First-principles data

PBE gives monoclinic aluminum orthoniobate (space group C2/m, No. 12) (+4.5% (100) biaxial strain) a theoretical band gap of 3.42 eV.

PBEsol gives In2B2P3As (space group Pmm2) (-1.5% biaxial strain in the (100) plane) a volume of 17.8 A^3/atom.

LDA gives WVS₃Se (space group P3m1, No. 156) (in the NbWS₃Se lattice) a density of states N(E) averaged over approximately E_F ± 0.2 eV of 0.388 states/eV per atom, a spin polarization near the Fermi level of -46.38 % and a largest local magnetic moment (spin contribution) of 0.732 μ_B.

PBE+U gives Mn₆BaNa₂O₁₄ (space group C2, No. 5) a largest local magnetic moment (spin contribution) of 3.850 μ_B.

LDA predicts that rocksalt stannous sulfide (space group Fm-3m, No. 225) has a modulus of rigidity (Hill average) of 35.04 GPa, a VRH Young's modulus of 89.30 GPa, a c11 of 167.7 GPa, a c12 of 15.07 GPa, a c44 of 19.54 GPa and a Poisson's ratio (Hill) of 0.274. Experiment gives SnS (Pnma) a shear modulus of 14.5 GPa (ultrasonic pulse echo), a Young's modulus of 39.6 GPa (ultrasonic pulse echo) and a Poisson's ratio of 0.251 (polycrystal, 97% dense, ultrasonic longitudinal and transverse speeds).

GW (G0W0@PBE) predicts that Na3LiS4 (space group P-3m1) has a theoretical band gap of 2.91 eV.

PBE+D3(BJ) predicts that MoW₃S₂Te₆ (space group Pm, No. 6) (+1% (001) biaxial strain) has a volume of 23.2 A^3/atom.

LDA gives Ti4CdSnC2 (space group P-6m2) (+2.4% biaxial strain in the (0001) plane, other dimensions held) a mean NN distance of 2.333 Å, a shortest Sn–neighbor distance in the first coordination shell of 2.936 Å and a largest Sn–ligand distance in the first coordination shell of 3.151 Å.

WC gives ordered Ta₀.₂₅Nb₀.₇₅O₂ (space group Pmmm, No. 47) (-1% (010) biaxial strain) a density of states N(E) averaged over approximately E_F ± 0.4 eV of 0.445 states/eV per atom.

PET-MAD-S 1.6 (machine-learned potential) gives MgBaF₂Cl₂ (space group R-3m, No. 166) (remark: without LO-TO splitting) a highest phonon wavenumber at q = 0 (without LO–TO splitting) of 344 cm-1.

PBE gives VNi₂Si (space group Pmm2, No. 25) (remark: without LO-TO splitting) a highest phonon wavenumber at q = 0 (without LO–TO splitting) of 329 cm-1.

PBEsol predicts that SnTiBa₂O₆ (space group P4/mmm, No. 123) ((110) plane strained biaxially by +2%, remaining dimensions unchanged) has an elastic strain energy of 11.48 meV/atom and an average in-plane normal stress (+ tensile, − compressive) of 6.968 GPa.